Computed values

PBE+D3 gives Cd2Hg2ZnS5 (space group Imm2) an average volume per atom of 24.2 Å^3/atom.
r2SCAN+rVV10 gives Ag3Hg3Sn2 (space group Pmm2) an electronic DOS in a window of about ±0.2 eV centered on the Fermi energy of 0.307 states/eV per atom.
PBEsol gives Al2GaInO6 (space group Cm, #8) an average volume per atom of 11.0 Å^3/atom.
PBE predicts that hafnium(IV) silicate (HfSiO4) (space group F-43m, #216) (under biaxial strain of -0.8% in the (001) plane) has a mass density of 3.220 g cm⁻³, a ⟨dNN⟩ of 1.682 Å, a shortest center-to-vertex distance in the Hf coordination polyhedron of 1.934 Å, a longest Hf bond length in the first coordination shell of 1.934 Å and a strain perpendicular to the (001) plane of 1.224 %. As measured, unstrained HfSiO4 (tetragonal, I41/amd) has a density of 7 g/cm³ (298 K).
PBEsol gives W2Ta3C5 (space group R-3m, #166) (+3% (0001) biaxial strain, out-of-plane dimension fixed) an energy difference ΔE with respect to the unstrained lattice of 46.57 meV atom⁻¹ and a ⟨σ∥⟩ (tension positive) of 21.97 GPa.
AM05 predicts that Ga2AlPAs2 (space group P3m1) (-0.75% biaxial strain in the (11-20) plane) has an electron band mass of 0.08 mₑ.
PBE gives Ga2Ag3Fe3 (space group Pmmm, #47) a mass density of 8.783 g cm⁻³, a ⟨dNN⟩ of 2.661 Å, a unit-cell parameter a of 3.934 Å, a unit cell dimension b of 4.008 Å, a lattice parameter c of 7.561 Å and a mean first-shell distance at the Fe site of 2.777 Å.
rev-vdW-DF2 gives SnPSe3 (space group C2/m, #12) (remark: doubtful: the gap is so narrow that the bands may be inverted) a hole effective mass (harmonic mean over directions) of 0.399 mₑ.
WC predicts that TaNaSO2 (space group P4/mmm, #123) has an electron band mass of 0.27 mₑ.
PBE gives cubic barium metastannate a mass density of 6.871 g cm⁻³, a ⟨dNN⟩ of 2.268 Å, a unit-cell parameter a of 4.188 Å and a mean Ba-site bond distance (CN = 8) of 2.962 Å. In experiments on it, the density is 7.24 g/cm³ (cubic, 298 K) and a = 4.118 Å (powder X-ray diffraction).
AM05 gives CoPd (space group Pm-3m) an electronic DOS in a window of about ±0.2 eV centered on the Fermi energy of 1.650 states/eV per atom, a mean magnitude of the group velocity on the Fermi surface of 2.360 10⁵ m/s, a spin polarisation in the vicinity of the Fermi level of -87.75 %, a max. atomic spin moment ms of 1.935 μ_B and a ΔE relative to P-6m2 of 103.7 meV atom⁻¹. As measured, Co0.5Pd0.5 (alloy, Fm-3m) has an ordered moment of 1.97 μB (for Co, magnetic diffuse neutron scattering).
r²SCAN gives IrC (space group Pnma) an E_form of 0.76 eV/atom.
MACE-MPA-0 (machine-learned potential) predicts that Sn5PbBa4O15 (space group P4/mmm, #123) has an elastic stiffness c44 of 80.34 GPa, a Hill-averaged Poisson ratio of 0.248, a vL (polycrystal) of 5.789 km/s, a polycrystalline shear wave velocity of 3.353 km/s and a θD from elastic constants of 454.1 K.
PET-OMAD-S (machine-learned potential) gives Nb4TaC5 (space group C2/m, #12) (+3% [010] uniaxial strain) an average volume per atom of 11.1 Å^3/atom.
LCBOP (force field) gives a 2D slab of carbon (C) (-1% in-plane uniaxial strain perpendicular to the shortest lattice vector) (remark: without LO-TO splitting) a top zone-centre optical mode of 1588 cm^-1.
PBEsol gives Mn3Co3Sn2 (space group P-4m2) a net magnetic moment μ of 1.52 μB/atom.